{"formula": "Ag2YSi2", "sg": "I4/mmm", "xc": "DFT-r2SCAN", "shear modulus [GPa]": 59, "Young's modulus [GPa]": 149}
{"formula": "Al2AuLu", "sg": "Cmcm", "xc": "DFT-r2SCAN", "density [g/cm³]": 9.51, "energy above competing phases [meV/atom]": 11, "cohesive energy [eV/atom]": 4.42, "states at Fermi level [per eV per atom]": 0.26}
{"formula": "GaK3F4", "sg": "R3m", "xc": "r²SCAN+rVV10", "volume [Å³/atom]": 18.4}
{"formula": "U3BaK4O12", "sg": "R-3", "xc": "r²SCAN+rVV10", "energy of formation [eV/atom]": -3.02}
{"formula": "Cd13Sb10", "sg": "P1", "xc": "r²SCAN+rVV10", "bulk modulus [GPa]": 49}
{"formula": "PbMn4Sb3", "sg": "P-6m2", "xc": "DFT-r2SCAN", "volume [Å³/atom]": 22.0}
{"formula": "potassium hexafluoroantimonate", "sg": "P-31c", "xc": "DFT-r2SCAN", "electronic permittivity by r2SCAN": 1.78}
{"formula": "NbMo2Te5I", "sg": "R3m", "xc": "r²SCAN+rVV10", "volume [Å³/atom]": 26.4}
{"formula": "NbSn2", "sg": "P6222", "xc": "DFT-r2SCAN", "volume [Å³/atom]": 20.7, "measured": "NbSn2 (Fddd): volume = 22.12 Å³/atom (diffraction)"}
{"formula": "Na3TlBr4", "sg": "Pm-3m", "case": "(100) surface", "xc": "HSE06, with the vacuum from r²SCAN+rVV10", "ionisation energy by HSE06 [eV]": 4.17, "electron affinity by HSE06 [eV]": 1.83}
{"formula": "In2RhCa", "sg": "Cmcm", "xc": "DFT-r2SCAN", "density [g/cm³]": 6.97, "energy above competing phases [meV/atom]": -34, "cohesive energy [eV/atom]": 3.71, "states at Fermi level [per eV per atom]": 0.46}
{"formula": "ThBaAs2", "sg": "R-3m", "xc": "DFT-HSE06", "computed band gap [eV]": 0.65}